First-principles data

| Crystal | Symmetry | Case | Functional | Remark | Result | measured |
|---|---|---|---|---|---|---|
| BiSbTe3 | P2/m | sheet, 1 layer | optB88-vdW | - | electron effective mass m* 0.10 m_e | - |
| thorium tetrachloride | I4₁/amd | - | r²SCAN+D3(BJ)-ATM | - | mean atomic volume 27.2 Å3/atom | volume = 26.88 Å³/atom (diffraction) |
| Ge3HfSi2N8 | C2 | - | DFT-LDA | - | mean bond length at the Si site for 4-fold coordination 1.736 Å; mean bond length at the Hf site for 4-fold coordination 2.016 Å | - |
| (100) PdNi₄ surface | C2/m | film thickness 10.8 Å | MEAM (force field) | - | E_surf 1.79 J m-2 | - |
| wurtzite AlP | P63mc | (10-10) surface, 6.7 Å film | GGA-PBE | - | mean nearest-neighbour (NN) spacing 2.318 Å; slab thickness between the outermost nuclei 4.907 Å; separation of the closest pair of atoms 2.275 Å | - |
| alpha-bismuth ferrite | - | V_{O}× defect, 30-atom supercell | GGA-PBE | - | average nearest-neighbor outward relaxation at the defect site 0.027 Å; largest displacement of a host atom 0.203 Å | - |
| (110) ordered PbTe₀.₅Se₀.₅ surface | Pmc2₁ | film thickness 16.1 Å | GGA-PBEsol | doubtful | E_surf 0.15 J m-2 | - |
| (111) L12 Fe₃Pt surface | - | film thickness 4.3 Å | GGA-PBE | - | net spin moment 2.25 μB/atom | - |
| (010) M-type yttrium tantalate surface | - | film thickness 16.6 Å | GGA-PBEsol | doubtful: it includes the strain energy of another functional's geometry | E_surf 1.57 J m-2 | - |
| In4Ga2TeSe5 | Cm | sheet, 1 layer | HSE06@PBE | - | conduction band minimum below the vacuum level 4.10 eV | - |
| hafnium diselenide | - | Br_{Se} defect in a sheet, dopant: Br, 12.5% | GGA-PBEsol | - | vertical distance between the top and bottom atoms 3.313 Å; average distance from the impurity site to the 3 nearest atoms 2.769 Å; areal strain based on area per atom -1.507 % | - |
| KCu₄S₃ | P4/mmm | Hᵢ× defect, 32-atom host supercell, chemical potentials taken from the elemental phases | PET-MAD-S 1.6 (machine-learned potential) | - | defect formation energy 0.48 eV | - |
| C15 NbCr₂ | - | Cr_{Nb}× defect, Nb-rich case, periodic cell with 24 atoms | r²SCAN | - | defect formation energy 0.79 eV | - |
| AlB2-type HfB2 | P6/mmm | (11-20) surface, 10.9 Å film | optB88-vdW | - | electronic DOS in a window of about ±0.2 eV centered on the Fermi energy 0.428 states/eV per atom | - |
| (11-20) In₂GaAl₂Sb₅ surface | R3m | film thickness 4.5 Å | GGA-PBE | - | E_surf 0.35 J m-2 | - |
| rutile-type iridium oxide | - | - | GGA-PBE | - | mean atomic volume 10.9 Å3/atom | volume = 10.68 Å³/atom (diffraction) |